First-principles data

Compound & Space group & System & experimental value & Method & Remark & Result \\
\hline
orthorhombic MgSiN2 & Pna21 & - & MgSiN2 (Pna21): smallest direct gap = 6.35 eV (film, optical transmittance) & MN15 & - & theoretical smallest direct gap 7.725 eV; median photon energy of the optical transitions 12.62 eV \\
C10H22Cl4Se2Sn & C2/c & at 2 GPa & - & r²SCAN+D3(BJ) & doubtful & directionally averaged hole effective mass (harmonic mean) 4.745 m₀ \\
Ni₅AlSe₂ & I4/mmm, No. 139 & - & - & HSE06+D3(BJ) & - & theoretical band gap E_g 0.00 eV \\
thortveitite (Sc₂Si₂O₇) & C2/m, No. 12 & - & - & LAK & doubtful & directionally averaged hole effective mass (harmonic mean) 2.968 m₀ \\
Ir₄Pt₆Ni₂CuAu₃ & P1, No. 1 & at 1.5 GPa & - & r²SCAN+SOC & - & electronic DOS in a window of about ±0.4 eV centered on the Fermi energy 1.032 states/eV per atom \\
Ba₃GeO & Pm3̄m, No. 221 & - & - & PBEsol & without LO-TO splitting & maximum zone-center phonon frequency (no LO-TO splitting) 200 1/cm \\
La₂NBr₂ & P3̄m1, No. 164 & - & - & vdW-DF-C09 & - & theoretical band gap E_g 0.00 eV \\
Nb₄Ga₃ & I4/mmm, No. 139 & - & - & PET-OMat-S (machine-learned potential) & - & cell volume per atom 17.5 Å³ per atom \\
LaAuCuGa₂ & P4/nmm, No. 129 & +0.5% biaxial strain in the (001) plane & - & r2SCAN & doubtful & E_strain 0.484 meV per atom \\
Rb₂TiWN₄ & I4̄, No. 82 & - & - & WC & - & CBM effective mass 0.58 m₀ \\
TaIr₂Co & Ama2, No. 40 & - & - & PBEsol & - & min. optical phonon freq. at Γ (imag. as negative) 94.96 1/cm \\
UNiP₂ & P4/nmm, No. 129 & +0.5% biaxial strain in the (001) plane & - & PBEsol & - & cell length a 3.714 Å; lattice constant c 8.903 Å; mass density 9.701 g cm⁻³; mean nearest-neighbor separation 2.509 Å; shortest center-to-vertex distance in the U coordination polyhedron 2.802 Å; maximum first-shell bond length around uranium 2.990 Å \\